Computed values

[HSE03] CoIr3Sb4Te4 (R3, no. 146), +2.4% biaxial strain parallel to (0001): calculated direct gap Eg,dir = 1.225 eV
[r2SCAN+rVV10] Mg4STe2Se (Pm) (remark: doubtful): hole effective mass (harmonic mean over directions) = 0.471 m_0
[PBEsol] RbNaLi2S2 (P4mm) (remark: without LO-TO splitting): highest Γ-point phonon frequency = 433 cm⁻¹
[HISS] Ca2Li3 (P-3m1): volume = 32.0 A^3/atom
[r2SCAN50] BaNiS4Sr2 (C2/c, no. 15) (remark: not the ground state): largest local magnetic moment (spin contribution) = 1.817 μ_B
[PBEsol] AuNi2Y3 (P4/mmm, no. 123), in the unit cell of Y3Ni2Cu: calculated electronic band gap = 0.00 eV
[HSE06] Bi2O7Sr2 (Imma, no. 74), uniaxially strained by -0.8% along [001]: calculated electronic band gap = 1.80 eV
[HSE06] CuNb3O8 (C2/c, no. 15): calculated direct gap Eg,dir = 1.984 eV [experimental value: CuNb3O8 (P21/c): smallest direct gap = 1.45 eV (powder, optical absorption edge)]
[optB86b-vdW] AuBiOTe (Cmme, no. 67), under an applied pressure of 1.5 GPa (remark: doubtful: the gap is so narrow that the bands may be crossed or inverted): calculated direct gap Eg,dir = 0.130 eV
[PET-OMat-S (machine-learned potential)] Ga2AlPSb2 (P3m1), +1% biaxial strain in the (10-10) plane (remark: without LO-TO splitting): highest Γ-point phonon frequency = 326 cm⁻¹
[rSCAN] CdZnHg2STe3 (Amm2) (remark: doubtful: the gap is so narrow that the bands may be inverted): me* = 0.03 m_0
[PBEsol] Lu2S2Te (Immm): formation enthalpy = -1.80 eV atom⁻¹
[r²SCAN] PTi3 (Pm-3n, no. 223): formation enthalpy = -0.63 eV atom⁻¹
[r2SCAN+D3(BJ)] O3PdSr (P6322, no. 182) (remark: doubtful): me* = 2.17 m_0
[r2SCAN+D3(BJ)] ZnAsI (Cmcm): formation enthalpy = -0.53 eV atom⁻¹
[PET-MAD-S 1.6 (machine-learned potential)] In4AlNSb4 (R3m): formation enthalpy = 0.08 eV atom⁻¹
[r²SCAN] Li2O (Fm-3m, no. 225): volume = 8.0 A^3/atom [experimental value: volume = 8.23 Å³/atom (diffraction)]
[r²SCAN] CSi5 (Imm2, no. 44) (remark: without LO-TO splitting): highest Γ-point phonon frequency = 753 cm⁻¹
[HISS] ScLaPt2Al2 (P-3m1), at 4 GPa: volume = 19.4 A^3/atom
[r²SCAN] BaGeO6Te (P-6c2, no. 188): me* = 0.50 m_0
[PBEsol] AsCaLaSe (R3m, no. 160) (remark: doubtful): one-third of the trace of the high-frequency dielectric tensor = 10.10, n∞ (orientational average) = 3.178
[PBEsol] AlLiTe2 (P-3m1, no. 164): calculated direct gap Eg,dir = 1.306 eV
[SevenNet-l3i5 (machine-learned potential)] BrFTl2 (R-3m, no. 166): bulk elastic modulus = 20 GPa
[PBEsol] Cu4P2Sr (R-3m, no. 166): formation enthalpy = -0.44 eV atom⁻¹